Simulation summary

DFT (PBEsol) run on SnAuCu(001) slab (I4/mmm), 12.8 Å slab finished: work function = 4.61 eV
DFT-LDA run on wurtzite beryllia(10-10) slab (P6_3mc), 9.3 Å slab finished: electron affinity = 1.63 eV; vs lab value: BeO (P63mc): electron affinity = 1.5 eV
r2SCAN meta-GGA run on Mo6Ti (P-1), C_i^0 defect, in the titanium-rich limit, using a cell of 28 atoms finished: defect formation energy = 0.70 eV
AM05 run on ferroelectric LiNbO3 (R3c), (11-20) surface, 5.1 Å film finished: electron affinity = 2.59 eV; vs lab value: LiNbO3 (R3c): electron affinity = 1.5 eV
PBEsol+D3(BJ) run on 2H-SnS2 (P-3m1), sheet, 1 layer finished: hole mass (harmonic mean over directions) = 0.463 m_e
SevenNet-0 (machine-learned potential) run on Te2GeO6(010) slab (P2_1/c), 13.7 Å slab finished: surface energy = 0.65 J/m2
PW91 run on TaNbRu6 (C2/m), neutral Ta vacancy, 32-atom cell, from the pure elements (remark: doubtful: it includes the strain energy of another functional's geometry) finished: defect formation energy = 3.36 eV
r2SCAN meta-GGA run on W2SnHfO10 (Pm) finished: hole mass (harmonic mean over directions) = 2.109 m_e, energy of mixing from SnWO5 and HfWO5 in the Pm structure = 12.77 meV/atom
r2SCAN meta-GGA run on PdPb2 (I4/mcm) finished: density of states within about 0.4 eV of the Fermi level = 0.450 states/eV per atom
LAK run on B1 aluminum nitride(110) slab, 10.0 Å slab finished: electron affinity = 3.16 eV; vs lab value: AlN (wurtzite, P63mc): electron affinity = 1.9 eV (298 K)
DFT (PBEsol) run on InAgRbCsBr6 (F-43m), Ca_Ag defect, 1 of 4 replaced finished: substitution energy = -4.22 eV
DFT-LDA run on 1T-titanium diselenide (P-3m1) finished: volume = 19.7 Å³/atom; vs lab value: volume = 21.60 Å³/atom (diffraction)
PET-OMat-S (machine-learned potential) run on AgNaClBr(11-20) slab (R3m), 8.3 Å slab finished: surface energy = 0.18 J/m2
PBE+D3(BJ) run on SnMoS4 (C2/m), sheet, 2 layers finished: work function = 5.89 eV
WC run on BaSrMn2O6 (P63/mmc) (remark: not the ground state) finished: net moment = 0.60 μB/atom
DFT-LDA run on AuCoTh (P6_3/mmc) (remark: doubtful: it includes the strain energy of another functional's geometry) finished: energy of formation = -0.28 eV/atom
DFT (PBE) run on carbon (C) (Fd-3m), (111) facet, H-passivated thin film, t = 8.2 Å finished: ionization energy = 3.79 eV
MACE-MPA-0+D3(BJ) (machine-learned potential) run on In3Sb3SeS8 (Cm) finished: volume = 23.0 Å³/atom
PBE+D3 run on arsenic(III) selenide (As2Se3) (C2/m) finished: computed widest gap near the Fermi level = 0.580 eV, computed gap between filled and empty levels = 0.580 eV; vs lab value: As2Se3 (amorphous): optical gap = 1.76 eV (300 K, liquid quenched)
r²SCAN+D3(BJ) run on MoNbSe4 (Cm) finished: mean spacing of the layers = 6.325 Å
rev-vdW-DF2 run on Hf2VS3Te3 (Cm), sheet, 2 layers (remark: doubtful: the average over energy may be far from the value at the Fermi level itself, and can even change the other way) finished: density of states within about 0.2 eV of the Fermi level = 0.700 states/eV per atom
r2SCAN meta-GGA run on hafnium mononitride (HfN) (P6_3/mmc) (remark: doubtful: it includes the strain energy of another functional's geometry) finished: energy of formation = -1.97 eV/atom; vs lab value: HfN (B1, Fm-3m): formation enthalpy = -88.2 kcal/mol (298 K)
DFT (PBEsol) run on Al3YN4 (Cmmm) finished: shear modulus (Hill average) = 148.2 GPa, Young's modulus (Hill average) = 363.6 GPa, Poisson's ratio (Hill average) = 0.226, longitudinal speed of sound in a polycrystal = 9.421 km/s, transverse speed of sound in a polycrystal = 5.604 km/s, elastic Debye temperature = 859.4 K
DFT (PBEsol) run on Sn2Pt2S4Te3Se, sheet finished: energy of mixing from SnPtS2Se2 and SnPtS2Te2 as such sheets = 2.379 meV/atom